Simulation summary

crystal & symmetry & experimental value & theory & remark & volume [Å³ per atom] \\
\hline
W2MoGe3Si3 & No. 107 & - & DFT-PBEsol & - & 14.1 \\
TiCr5Si2 & No. 115 & - & DFT-r2SCAN & - & 11.8 \\
ZnGaNS & No. 26 & - & DFT-PBEsol & - & 14.9 \\
SrHOBr & No. 186 & - & DFT-PBEsol & - & 19.5 \\
HfTaZr & No. 156 & - & DFT-r2SCAN & doubtful & 21.0 \\
Tl2TiCl2Br4 & C2/m & - & DFT-r2SCAN & - & 29.6 \\
Nb5Tl & No. 65 & - & PET-OMat-S (machine-learned potential) & - & 19.0 \\
CoNiCuAl & F-43m & - & MACE-MPA-0 (machine-learned potential) & - & 11.6 \\
Pb4SnSeTe4 & No. 166 & - & DFT-r2SCAN & - & 33.2 \\
HfNi6Zn & P-6m2 & - & r2SCAN+rVV10 & - & 11.7 \\
BaSn2O3 & No. 63 & - & DFT-r2SCAN & - & 20.8 \\
Nb2CSb & No. 166 & - & DFT-PBEsol & - & 15.7 \\
RhCu4Zn5 & No. 123 & - & DFT-r2SCAN & - & 12.6 \\
Ag7AuAl6 & Amm2 & - & DFT-PBEsol & - & 16.1 \\
ZrCrMo5P4 & No. 38 & - & DFT-PBEsol & - & 14.3 \\
Mo8C3P & No. 89 & - & r2SCAN+rVV10 & - & 12.3 \\
In2BiO5 & No. 15 & - & DFT-PBEsol & - & 14.1 \\
InAl2Ga2Sb5 & No. 44 & - & DFT-r2SCAN & - & 30.3 \\
TaFe3 & No. 221 & - & DFT-PBEsol & - & 11.9 \\
Hf3Ti5C2N4 & No. 1 & - & PET-OMAD-S (machine-learned potential) & - & 11.8 \\
YTaN2O & No. 26 & - & DFT-r2SCAN & - & 13.0 \\
silver aluminum selenide (AgAlSe2) & No. 33 & AgAlSe2 (I-42d): volume 23.83 Å³/atom (diffraction) & DFT-HSE06 & - & 24.9 \\
Y3PtAu2In3 & P-62m & - & MACE-MPA-0 (machine-learned potential) & - & 23.1 \\
AcCdPO & No. 129 & - & DFT-PBEsol & - & 20.4 \\